Computed values

K2HfH6 (space group P-62m) (+1.5% biaxial strain in the (0001) plane) was studied in BLYP, where its calculated band gap equals 3.9 eV.
Within DFT-PBEsol, InBN₂ (space group P4̄m2, no. 115) (at 3 gigapascals) is found to have a calculated band gap of 0.8 eV.
CdPb₂I₆ (space group C2/m, no. 12) (in the unit cell of MgPb₂I₆) was studied in DFT-HSE06, where its calculated band gap equals 2.8 eV.
Within DFT-HSE06, GaAlS₂Se (space group Cm, no. 8) ((100) in-plane biaxial strain of +1%, no out-of-plane cell relaxation) is found to have a calculated band gap of 2.9 eV.
mercury(II) chloride (space group P3m1, no. 156) was studied in DFT (LDA), where its calculated band gap equals 1.8 eV. In experiments on HgCl2 (Pnma), the optical gap is 4.45 eV (300 K, optical absorption edge).
Within HISS, RuPd (space group R3̄m, no. 166) is found to have a calculated band gap of 0.0 eV.
LaYO₄ (space group P1, no. 1) (biaxially strained by +4.5% in the (010) plane) was studied in DFT-HSE06, where its calculated band gap equals 4.3 eV.
Within HSEsol, Zr₄Mo (space group I4/m, no. 87) is found to have a calculated band gap of 0.0 eV.
Within DFT-r2SCAN, KSrCO₃F (space group P6̄m2, no. 187) is found to have a calculated band gap of 4.7 eV. As measured, KSrCO3F (P-6m2) has an optical gap of 6.36 eV (single crystal, UV transmission cut-off wavelength).
Within HSE06+D3(BJ), SrBi₂O₄ (space group R3̄m, no. 166) is found to have a calculated band gap of 3.2 eV.
Al2BP3 (space group P3m1) (at 6 GPa) was studied in AM05, where its calculated band gap equals 0.7 eV.
NaLi₅Cl₃Br₃ (space group P1, no. 1) was studied in DFT-HSE06, where its calculated band gap equals 6.1 eV.
Within DSH, tantala (space group Pmmn, no. 59) (-2% [001] uniaxial strain) is found to have a calculated band gap of 4.8 eV. In experiments on unstrained Ta2O5 (phase not stated), the band gap is 4.0 eV.
Within B3PW91, CdHg₃ZnSe₅ (space group Imm2, no. 44) (at 8 gigapascals) is found to have a calculated band gap of 1.0 eV.
BaPtZn₂Si (space group I4mm, no. 107) was studied in optB88-vdW, where its calculated band gap equals 0.0 eV.
Within DFT-HSE06, Al2BiSbO8 (space group Immm) is found to have a calculated band gap of 2.3 eV.
Within GLLB-SC, silicon diselenide (space group I4̄2d, no. 122) is found to have a calculated band gap of 4.2 eV. In experiments on SiSe2 (phase not stated), the band gap is 2.4 eV.
Within SCAN0, LaAlTe2 (space group Pm) (-1.2% uniaxial strain along [001]) is found to have a calculated band gap of 1.4 eV.
Within BEEF-vdW, Ta₂Ru (space group I4/mmm, no. 139) is found to have a calculated band gap of 0.0 eV.
infinite-layer CaCuO₂ (+2% [100] uniaxial strain) was studied in DFT-PBEsol, where its calculated band gap equals 0.0 eV. Measurements on unstrained CaCuO2 (P4/mmm) find a band gap of 1.5 eV.
Within DFT-HSE06, Ni4Zn3Al (space group I4/mmm) (at 7.5 GPa) is found to have a calculated band gap of 0.0 eV.
Mn₄GaC (space group I422, no. 97) was studied in DFT (LDA) (remark: not the ground state; doubtful), where its calculated band gap equals 0.0 eV.
Within BLYP, Cs₂AcLaSeS₃ (space group Pm, no. 6) is found to have a calculated band gap of 2.5 eV.
LiH₂N (space group P4̄2₁m, no. 113) was studied in DFT (LDA), where its calculated band gap equals 3.9 eV.